Calculations on hexagonal niobium monoxide (P-62m) with GGA-PBE yield a volume per atom of 11.9 A^3/atom. Experiment gives NbO (Pm-3m) a volume of 12.44 Å³/atom (diffraction). Calculations on orthorhombic CdBa2As2 (Cmc2_1) with HSEsol yield a volume per atom of 31.6 A^3/atom. When it is measured, the volume is 32.18 Å³/atom (150 K, diffraction). With r²SCAN, we obtain for triclinic FeMnTl3S4 (P1) a volume per atom of 26.9 A^3/atom. With r2SCAN+D3, we obtain for orthorhombic Sc2S2ICl (Pmm2) a volume per atom of 26.1 A^3/atom. With r²SCAN, we obtain for hexagonal BaB2O3F2 (P6_3cm) a volume per atom of 10.9 A^3/atom. With r²SCAN, we obtain for orthorhombic AlCa3As3 (Pnma) a volume per atom of 24.6 A^3/atom. Calculations on hexagonal AlNi6Si2 (P-62m) with GGA-PBE yield a volume per atom of 11.3 A^3/atom. Calculations on tetragonal Rh7Te (P4/nmm) with GGA-PBE yield a volume per atom of 16.9 A^3/atom. With r²SCAN, we obtain for monoclinic MnHo4S7 (Cm) a volume per atom of 21.6 A^3/atom. With r²SCAN, we obtain for β-hafnium molybdate (C2/c) a volume per atom of 12.9 A^3/atom. With r²SCAN, we obtain for monoclinic U3CuN6 (P2_1/m) a volume per atom of 12.5 A^3/atom. Calculations on Ba2PdTe (R-3m) with r2SCAN+rVV10 yield a volume per atom of 38.4 A^3/atom. Calculations on FePdO4 (Cmmm) with r²SCAN yield a volume per atom of 9.7 A^3/atom. Calculations on tetragonal V5Cs2O13 (I4mm) with r2SCAN+U yield a volume per atom of 17.9 A^3/atom. With r²SCAN, we obtain for hexagonal Pt2SbSe2 (P6_3/mmc) a volume per atom of 21.0 A^3/atom. Calculations on monoclinic HfFeCsTe4 (Cm) with r²SCAN yield a volume per atom of 37.7 A^3/atom. With r2SCAN+U, we obtain for tetragonal iron vanadate (I4/mmm) a volume per atom of 11.5 A^3/atom. When FeVO4 (Cmcm) is measured, the volume is 11.86 Å³/atom (diffraction). With r²SCAN, we obtain for rhombohedral InN3 (R-3m) a volume per atom of 20.4 A^3/atom. Calculations on Sr2AgAuP2 (Pmma) with r2SCAN+rVV10 yield a volume per atom of 22.8 A^3/atom. Calculations on monoclinic ScNi2NaO6 (P2_1/m) with GGA-PBE yield a volume per atom of 9.5 A^3/atom. With r2SCAN+rVV10, we obtain for triclinic In2BaSiS6 (P1) a volume per atom of 24.9 A^3/atom. Calculations on LiFeAs (P4/nmm) with r2SCAN+rVV10 yield a volume per atom of 15.5 A^3/atom. Measurements on it find a volume of 14.94 Å³/atom (100 K, diffraction). With GGA-PBE, we obtain for tetragonal Ni11Zr9 (I4/m) a volume per atom of 16.1 A^3/atom. As measured, it has a volume of 16.13 Å³/atom (diffraction). Calculations on cubic Pt3EuB (Fd-3m) with r²SCAN yield a volume per atom of 18.3 A^3/atom.